Simulation summary

Formula  Space group  Theory  Remark  Volume [Å³ per atom]  experiment
wurtzite MnTe  -  DFT (PBEsol)  not the ground state  30.6  MnTe (P63/mmc): volume 25.08 Å³/atom (diffraction)
V$_{2}$Cu  P-3m1, No. 164  optPBE-vdW  -  13.1  -
In5N4P  R3m  DFT (PBEsol)  -  17.2  -
ZnSiO$_{3}$  R3c, No. 161  vdW-DF  -  8.9  ZnSiO3 (C2/c): volume 11.05 Å³/atom (diffraction)